Crystal, Symmetry, System, observed, Theory, Remark, Result
TaSbO4, #15, -, -, r2SCAN+D4, -, magnetization M 0.00 μB/atom
Sr2Mn3O8, #12, -, -, r2SCAN+U, the magnetic order is undecided, maximum on-site magnetic moment 2.66 μ_B; saturation magnetization 0.64 T; energetic preference for ferromagnetism over the lowest-lying alternative ordering 0.0 meV per magnetic atom
KMnBr3, #62, -, -, r2SCAN, -, volume 29.1 A^3/atom
Ti4VOs2Cu, #123, -, -, r2SCAN, -, magnetization M 0.23 μB/atom
Ba2SnOS3, P21/m, -, -, r2SCAN+rVV10, -, calculated density 4.28 g/cm³; signed distance to the hull of all other phases (positive above) 144 meV/atom; atomisation energy per atom 4.69 eV per atom
CsLiPtSe3, #11, "gap: HSE06, wavelength: 589, thickness: 500", -, "PBE with spin-orbit coupling, by independent particles and with the shift to HSE06's gap", -, ε_∞ (IPA+SOC) 8.91
Rb2ZnCrF6, P4/mbm, -, -, r2SCAN+U, the magnetic order is undecided, magnetization M 0.40 μB/atom
GdHCl, R-3m, -, -, r2SCAN+rVV10, -, calculated density 5.63 g/cm³; signed distance to the hull of all other phases (positive above) -63 meV/atom; atomisation energy per atom 4.30 eV per atom; density of states at the Fermi level 0.13 per eV per atom
Li7N2Cl, #160, -, -, r2SCANh, -, volume 11.2 A^3/atom
Al2B2C, P63/mmc, -, -, r2SCAN, -, magnetization M 0.00 μB/atom
TlAlO3, #62, -, -, HSE06, -, magnetization M 0.00 μB/atom
BaLu2O4, Cmcm, -, -, HSE06, -, formation energy from the elements -3.33 eV per atom
FeHfF6, #2, -, -, r2SCAN+U, the magnetic order is undecided, maximum on-site magnetic moment 3.49 μ_B; saturation magnetization 0.38 T; energetic preference for ferromagnetism over the lowest-lying alternative ordering -6 meV per magnetic atom
LiCO2Br, #87, -, -, r2SCAN+rVV10, -, formation energy from the elements -1.48 eV per atom
SrYMn2O6, #11, -, -, r2SCAN, -, calculated density 5.73 g/cm³; atomisation energy per atom 5.76 eV per atom; density of states at the Fermi level 0.135 per eV per atom
Nowotny–Juza lithium zinc phosphide, -, -, band gap = 2.04 eV (direct), DD-RSH-CAM with spin-orbit coupling, -, calculated band gap E_g 1.97 eV
Na2Pd2Sn, #166, -, -, r2SCAN, -, calculated density 6.15 g/cm³; atomisation energy per atom 3.07 eV per atom; density of states at the Fermi level 0.381 per eV per atom
USi2B2, #123, -, -, r2SCAN, -, calculated density 8.33 g/cm³; signed distance to the hull of all other phases (positive above) 92 meV/atom; atomisation energy per atom 5.75 eV per atom; density of states at the Fermi level 0.46 per eV per atom
YCo2B6, Cmmm, -, -, PBE, -, calculated band gap E_g 0.00 eV
CsHgI2Br, #127, no spin, -, r2SCAN+rVV10, -, formation energy from the elements -0.99 eV per atom
NbVO3F3, C2, -, -, r2SCAN+rVV10, -, formation energy from the elements -2.93 eV per atom
Al2Ta6O11, #164, -, -, r2SCAN, -, calculated band gap E_g 1.17 eV
BaIr3As2, #191, -, -, r2SCAN, -, calculated band gap E_g 0.00 eV
VPoCl6, #162, -, -, "r2SCAN with spin-orbit coupling, self-consistent", -, MAE per unit volume K in r2SCAN with self-consistent spin-orbit coupling -1.27 MJ/m³; self-consistent r2SCAN magnetic anisotropy energy per magnetic atom -1.908 meV
MoRhP, #62, -, -, r2SCAN, -, calculated density 9.39 g/cm³; signed distance to the hull of all other phases (positive above) 16 meV/atom; atomisation energy per atom 5.46 eV per atom; density of states at the Fermi level 0.34 per eV per atom
iron titanium trioxide, #148, no spin, "FeTiO3 (rhombohedral, R-3): density = 4.72 g/cm³ (298 K)", r2SCAN+U, -, calculated density 5.17 g/cm³
EuCu4Al8, I4/mmm, -, -, r2SCAN, -, volume 15.2 A^3/atom
K2LiLuSb2, #115, -, -, HSE06, -, calculated minimum direct band gap 2.45 eV
EuRhPt, Imma, -, -, r2SCAN, -, calculated density 13.30 g/cm³; signed distance to the hull of all other phases (positive above) -21 meV/atom; atomisation energy per atom 5.26 eV per atom; density of states at the Fermi level 1.27 per eV per atom
Mn4Sb2Te, #119, -, -, r2SCAN+rVV10, -, calculated density 5.23 g/cm³; signed distance to the hull of all other phases (positive above) 87 meV/atom; atomisation energy per atom 3.35 eV per atom
SrCr2O4, #11, -, -, r2SCAN+U, -, formation energy from the elements -2.66 eV per atom
mercuric bromoiodide, #33, -, "HgIBr (alloy, Cmc21): band gap = 2.7 eV (approximate absorption edge from UV-vis diffuse reflectance)", HSE06, -, calculated band gap E_g 2.62 eV